PBEsol predicts that Lu$_4$RuAuAg$_2$ [#166] has a density of states within about 0.2 eV of the Fermi level of 0.540 states/eV per atom.
PBEsol gives a two-dimensional (2D) nanosheet of gallium monosulfide (in-plane strain: -1.5%, biaxial) an energy relative to the unstrained cell of 4.341 meV/atom and a mean in-plane stress, positive in tension of -1.714 N/m.
r2SCAN gives In2ScAlN4 [Cm] (+2% uniaxial strain along [100]) a lattice constant a of 12.71 Å, a lattice constant b of 3.396 Å, a lattice constant c of 5.920 Å, a density of 5.290 g/cm³, a mean distance to the nearest neighbour of 2.017 Å and a shortest distance from Sc to its first shell of neighbours of 2.056 Å.
PBEsol predicts that Ga$_2$AlN$_3$ [#119] ([100]–[001] shear strain: +3%) (remark: without LO-TO splitting) has a highest zone-center phonon frequency of 734 cm⁻¹.
PBE gives Mn$_2$CoNi [#47] (ε$_{biax}$ = +2.4% in the (010) plane) a volume of 11.5 Å³ per atom.
PBE+D3(BJ) predicts that Ga4TeSeS2 [P3m1] ((0001) biaxial strain, ε∥ = -3%, ε⊥ = 0) has a mean distance to the nearest neighbour of 2.422 Å, a shortest distance from Te to its first shell of neighbours of 2.578 Å and a longest distance from Te to its first shell of neighbours of 2.578 Å.
PBE+D3(BJ) gives 2H-niobium disulphide [#194] (external pressure of 2 GPa) a lattice constant a of 3.282 Å, a lattice constant c of 11.61 Å, a density of 4.814 g/cm³, a mean distance to the nearest neighbour of 2.456 Å, a shortest distance from S to its first shell of neighbours of 2.456 Å and a longest distance from S to its first shell of neighbours of 2.456 Å. As measured, NbS2 (2H, P63/mmc) at ambient pressure has a = 3.31 Å. As measured, NbS2 (hexagonal, P63/mmc) at ambient pressure has a density of 4.41 g/cm³.
r2SCAN predicts that KClF4 [I4/mcm] has a formation energy of -1.57 eV per atom.
WC gives Ta$_6$C$_5$ [#12] a volume of 11.9 Å³ per atom.
SCAN gives perovskite MgCNi$_3$ (-2.4% equibiaxial strain in (001), other strain components zero) a density of states within about 0.2 eV of the Fermi level of 0.815 states/eV per atom.
PBE0 predicts that gold monoiodide [#138] has a computed band gap of 2.72 eV.
PBE+D3(BJ) predicts that chalcopyrite AgAlSe2 [I-42d] (+3% biaxial strain in the (110) plane, other dimensions held) has a lowest optical phonon at the zone centre (negative if imaginary) of 28.60 cm⁻¹.
rev-vdW-DF2 predicts that Ge$_2$Ga$_2$Te$_5$ [#164] (fixed Ge$_2$Sc$_2$Te$_5$ cell) (remark: doubtful) has a density of states within about 0.2 eV of the Fermi level of 0.371 states/eV per atom.
PBE gives beta-titanium a density of states within about 0.2 eV of the Fermi level of 2.317 states/eV per atom and a mean Fermi velocity of 2.960 10⁵ m/s.
PBEsol gives In$_2$Ga$_2$PSbAs$_2$ [#5] a volume of 26.1 Å³ per atom.
HSE06 gives a sheet of GeS2 (+1.6% biaxial strain in its plane) an electron affinity of 4.15 eV.
PBE gives V3ReS8 [Pmm2] a net magnetic moment of 0.12 μB per atom.
r2SCAN gives chalcopyrite silver gallium ditelluride (remark: without LO-TO splitting) a highest zone-center phonon frequency of 204 cm⁻¹.
Stillinger-Weber (force field) predicts that Cd$_4$S$_2$SeTe [#6] (external pressure of 1 GPa) has a volume of 27.2 Å³ per atom.
PBEsol predicts that Ti2CuAl2 [R3m] has a volume of 15.5 Å³ per atom.
r²SCAN+rVV10 gives ReAg$_2$Cl$_6$ [#148] (remark: not the ground state) a lattice constant a of 6.504 Å, a lattice constant c of 16.62 Å, a density of 5.029 g/cm³ and a mean distance to the nearest neighbour of 2.405 Å. Experiment gives it a = 6.573, c = 16.731 Å (293 K, diffraction).
GLLB-SC predicts that Li2BiNbO6 [R-3] has a computed smallest direct gap of 3.014 eV.
PET-OMat-S (machine-learned potential) gives TaSbO$_5$ [#51] (external pressure of 8 GPa) a volume of 13.6 Å³ per atom.
PBEsol predicts that Rb2PbSnIBr5 [Pmmm] has a mean electron effective mass of 0.13 electron masses.